Crystal & Symmetry & Case & Functional & Remark & Result & experiment \\
\hline
tetragonal intermetallic Ru2CoAl2(001) surface & I4/mmm & 14.0 Å thick film & r2SCAN & - & DOS within ~0.2 eV of E_F 0.301 states/eV per atom; spin polarization ratio near the Fermi energy 1.11 %; maximum spin magnetic moment on a single atom 2.247 μB; μ_orb of the most magnetic element 0.072 μB & - \\
monoclinic KCN(010) surface & Cc & 10.9 Å thick film & HSE12 & - & calculated energy gap 6.83 eV & - \\
fluorite-type PtSn2 & - & Co-on-Pt substitution (CoPt), substituted fraction x = 1/8 & HSE06 & doubtful: it includes the strain energy of another functional's geometry & substitution energy E_sub 1.86 eV & - \\
HCdOF & - & slab model of the (010) surface, around 11 Å in thickness, indices relative to the ordered structure's axes & PBEsol+D3(BJ) & - & electron affinity χ 4.78 eV & - \\
trigonal intermetallic Li3CeBi2 & P-3m1 & - & PBEsol & - & mean atomic volume 23.0 Å³/atom & volume 23.63 Å³/atom (200 K, diffraction) \\
hexagonal LiBaP (lithium barium phosphide) & P-6m2 & neutral Li vacancy defect (VLi), 54-atom supercell, elemental reference states & LDA & doubtful: it includes the strain energy of another functional's geometry & energy of formation 1.83 eV & - \\
tetragonal intermetallic TiRhCoIn & I-4m2 & Ni-on-Co substitution (NiCo), substituted fraction x = 1/8 & vdW-DF2 & - & DOS within ~0.4 eV of E_F 0.700 states/eV per atom; spin polarization ratio near the Fermi energy 7.09 %; net spin magnetisation per cell 1.988 μB; maximum spin magnetic moment on a single atom 0.983 μB & - \\
triclinic Ga4Al3As7 (gallium aluminum arsenide) & P1 & Pb-on-Al substitution (PbAl) (site 2 of 2), substituted fraction x = 1/6 & PBEsol & - & substitution energy E_sub 1.98 eV & - \\
tetragonal Ga2AlBN4 & P-42m & neutral Ga vacancy defect (VGa), periodic cell with 32 atoms & AK13 & - & net spin magnetisation per cell 3 μB; maximum spin magnetic moment on a single atom 0.495 μB & - \\
monoclinic Pb4TeSO10 & Cm & - & AM05 & - & m_h* (harmonic average over directions) 1.812 m0 & - \\
rhombohedral RbTlBr3 (rubidium thallium bromide) & R-3 & Zn-on-Tl substitution (ZnTl) (site 1 of 2), substituted fraction x = 1/6 & r2SCAN+D3(BJ)-ATM & - & calculated maximum gap around the Fermi energy 1.468 eV; calculated energy separation between the highest filled and lowest empty states 0.000 eV & - \\
ScInCrWO8 & P3m1 & - & HSE06 & - & ΔH_f -2.10 eV/atom & - \\
monoclinic Mg2Cd4S4TeSe & Cm & - & HSE06 & - & CBM effective mass 0.19 m0 & - \\
trigonal WMoSSe2Te & P3m1 & neutral Se on the Te site (SeTe) (site 1 of 2), periodic cell with 48 atoms & LDA & - & calculated energy separation between the highest filled and lowest empty states 0.000 eV & - \\
rhombohedral RbCl (rubidium chloride) & R3m & Ba-on-Rb substitution (BaRb) (site 1 of 2), substituted fraction x = 1/14 & r2SCAN+D4 & doubtful & substitution energy E_sub 0.87 eV & - \\
intermetallic Sc3Ga & - & slab model of the (10-10) surface, thickness t ≈ 11 Å & HSE06 & - & calculated energy gap 0.00 eV & - \\